First-principles data

PdAsSe [P213]; r²SCAN; volume: 19.3 Å³ per atom [lab value: volume 18.87 Å³/atom (diffraction)]
trirutile-type Li2MoF6 [No. 136]; r²SCAN+U; volume: 11.1 Å³ per atom [lab value: volume 11.21 Å³/atom (diffraction)]
AuAlS2 (gold aluminum sulfide) [No. 166]; r²SCAN+rVV10; volume: 19.1 Å³ per atom
Na3PaTe4 [I-43m]; r²SCAN+rVV10; volume: 30.2 Å³ per atom
scheelite-type CaSeO4; HSE06+D3; volume: 12.1 Å³ per atom
Yb-Cd-Sn compound YbCd2Sn [No. 123]; BEEF-vdW; volume: 25.5 Å³ per atom
Sc-Cu-Zn compound ScCu4Zn [No. 216]; PBE; volume: 14.0 Å³ per atom
TiNiBe2 [Fm-3m]; r²SCAN; volume: 10.4 Å³ per atom